Computed values

Calculations on ordered Mg0.25Cd0.25Zn0.5S (R3m, rhombohedral) (uniaxial [11-20] strain of -2.4%) with HSE06 yield a computed band gap of 2.7 eV.

Calculations on Hg4SeTe3 (Pm) (on the lattice of Cd4SeTe3) with r²SCAN yield a ⟨d_NN⟩ of 2.749 angstrom and an average nearest-neighbor distance at the 4-coordinate Hg site of 2.796 angstrom.

Calculations on AlCuPdIr (F-43m, cubic) (uniaxial [110] strain of -1%) with r²SCAN yield a softest optical mode frequency at q = 0 (negative if unstable) of 154.4 cm^-1.

Calculations on GaZn2Ti (P4/mmm, tetragonal) with r²SCAN yield an average volume per atom of 15 Å³/atom.

With HSE06, we obtain for Al4CdAs4Se (R3m, rhombohedral) (in the CdAl4As4S lattice) a computed minimum direct band gap of 2.591 eV.

With MS0, we obtain for Pb2Ni2BaO7 (I4/mmm, tetragonal) (in the BaNi2Sn2O7 lattice) a computed band gap of 0.0 eV.

With GGA-PBEsol, we obtain for VRuNiAu (Pmmm) a polycrystalline Poisson's ratio ν (Hill average) of 0.295, a speed of sound (longitudinal, polycrystalline) of 5.605 km/s, a shear sound speed (polycrystalline) of 3.021 km/s and an elastic Debye temperature θ_D of 424.3 K.

With DD-r2SCANH, we obtain for ordered AuTlI1.5Br2.5 (P1, triclinic) ((001)-plane biaxial strain: +3%) a computed band gap of 1.5 eV.

Calculations on GeIBr (Pmn2_1, orthorhombic) with HSE06 yield a computed band gap of 2.2 eV.

Calculations on ordered Cs0.4Na0.6H (C2/m, monoclinic) with optB86b-vdW yield an enthalpy of formation of -0.2 eV/atom.

With GGA-PBEsol, we obtain for AlCrBi2O6 (R3, rhombohedral) (remark: without LO-TO splitting) a highest phonon wavenumber at q = 0 (without LO–TO splitting) of 696 cm^-1.

With LDA, we obtain for Ga4P2AsSb (I-4) a CBM effective mass of 0.07 mₑ.

With r²SCAN, we obtain for ordered MgZr0.5Ti1.5O5 (Cm, monoclinic) a computed band gap of 3.4 eV.

Calculations on Ba2SeH2 (I4/mmm, tetragonal) with r²SCAN (remark: without LO-TO splitting) yield a highest phonon wavenumber at q = 0 (without LO–TO splitting) of 856 cm^-1.

With RPA@r2SCAN, we obtain for Pt2Nb (Immm, orthorhombic) an enthalpy of formation of -0.8 eV/atom.

With SCAN0, we obtain for MgAs4O8 (P-1, triclinic) a computed minimum direct band gap of 3.803 eV.

With HSE06, we obtain for TiSrBaSe4 (P2_1/m, monoclinic) a computed band gap of 2.6 eV.

Calculations on InAgRh2 (P4/mmm, tetragonal) (in the Rh2ZnIn lattice) with r²SCAN yield a softest optical mode frequency at q = 0 (negative if unstable) of 162.1 cm^-1.

With GGA-PBEsol, we obtain for MgZn3Se2Te2 (P3m1) (remark: doubtful) a lattice thermal conductivity κ_L along c at 300 K of 4.865 W/(m K).

Calculations on ordered Ge0.25Si0.75 (P-4m2, tetragonal) (uniaxial [100] strain of +0.8%) with HSE06 yield a computed minimum direct band gap of 1.131 eV.

Calculations on AgBiSeS (P3m1, trigonal) with r²SCAN yield an enthalpy of formation of -0.3 eV/atom.

Calculations on BiHgSrNa (F-43m, cubic) with HSEsol yield an average volume per atom of 30 Å³/atom.

With GGA-PBEsol, we obtain for MgO (F-43m) an average volume per atom of 12 Å³/atom. In experiments on MgO (Fm-3m), the volume is 9.31 Å³/atom (296 K, diffraction).

Calculations on BiSCl (P3m1, trigonal) with rVV10 yield an average volume per atom of 28 Å³/atom. Experimentally, BiSCl (Pnma) has a volume of 25.33 Å³/atom (diffraction).